Computed values

Calculations on tetragonal AsB4P2Sb [P-4m2] (-3% [001] uniaxial strain) with PBE0 yield a calculated band-gap energy of 1.93 eV. With GW (G₀W₀@r²SCAN), we obtain for Mg5ZnS2Te4 [Cm] a calculated band-gap energy of 3.14 eV. With rev-vdW-DF2, we obtain for Y3Zn2Al [P4/mmm] a calculated band-gap energy of 0.00 eV. Experiment gives unstrained MgP2Si (chalcopyrite, I-42d) a band gap of 2.03 eV. Calculations on chalcopyrite MgP2Si (+3% [100] uniaxial strain) with MS-PBEl yield a calculated band-gap energy of 1.62 eV. Calculations on tetragonal PdV [P4/mmm] with PBEsol yield a calculated band-gap energy of 0.00 eV. In experiments on unstrained Bi2STe2 (R-3m), the band gap is 0.22 eV (polycrystal, from the Seebeck coefficient against temperature). With B3LYP, we obtain for tetradymite (Bi2STe2) [R-3m] (+2.4% shear, axes [11-20] and [0001]) a calculated band-gap energy of 1.15 eV. In experiments on Al2GaN3 (alloy, P63mc), the band gap is 4.87 eV (film, optical transmittance and reflectance). With HSE06, we obtain for orthorhombic Al2GaN3 [Imm2] a calculated band-gap energy of 4.51 eV. With HSE06, we obtain for monoclinic Al2GaN2P [Cm] a calculated band-gap energy of 0.92 eV. Calculations on tetragonal Br2Na4O [I4/mmm] with PBEsol yield a calculated band-gap energy of 2.01 eV. With TPSSh, we obtain for tetragonal O4SnTi [I4_1md] a calculated band-gap energy of 2.82 eV. With HSE06, we obtain for monoclinic BaMgPdZn [Cm] a calculated band-gap energy of 0.00 eV. As measured, unstrained FLi (Fm-3m) has a band gap of 13.6 eV (direct). With DD-r²SCANH, we obtain for FLi (biaxial ε∥ = +1.6%, (110) plane) a calculated band-gap energy of 15.27 eV.